Calculated properties

orthorhombic NaInSnO4 [#62]; hybrid DFT (HSE06); magnetic moment: 0.00 Bohr magnetons per atom
MnTcO3 [R32]; hybrid DFT (HSE06); computed energy gap: 2.56 eV
tetragonal Ca3LaMnBi5 [#129]; DFT (r2SCAN); E_form: -0.71 eV/atom
tetragonal K2Cu4Co2S5 [#139], double counting: fixed, bands: r2scan, kelvin: 600; r2SCAN+DMFT at 600 K with a fixed double counting; magnetic-ion character at the poorer band edge in DMFT, set to 0 if gapless or if a wide band determines the gap: 0.00 %
delafossite CuAlO2 [#166]; hybrid DFT (HSE06); bulk modulus K at the HSE06 level: 183 GPa; modulus of rigidity from HSE06: 83 GPa; elastic modulus E at the HSE06 level: 216 GPa [experiment: bulk modulus = 200 GPa (high-pressure X-ray diffraction)]
MnAu2Sn3 [P3m1]; DFT (r2SCAN); largest atom-resolved magnetic moment: 4.21 μ_B; magnetisation μ0M: 0.00 T; magnitude of the spin polarization at the Fermi level: 0.00 %; ferromagnetic stabilization energy relative to the lowest competing magnetic order: -8 meV per magnetic atom
BiNi2ScO6 [R3]; r2SCAN+U; crystal density: 6.83 g/cc; energy relative to competing phases: 7 meV/atom
Ag3InGeO5 [Cm]; DFT (r2SCAN); E_form: -1.04 eV/atom